rhombohedral AlF$_{3}$ | DFT-PBEsol | V/N 11.0 Å3/atom [measured: volume = 10.92 Å³/atom (diffraction)]